How well do first-principles methods describe TbRh2Si2 (I4/mmm)?

### Volume
| source | value | notes |
|---|---|---|
| r2SCAN | 16.27 Å³/atom | calculated |
| PBE | 16.52 Å³/atom | calculated |
| expt. | 16.16 Å³/atom | diffraction |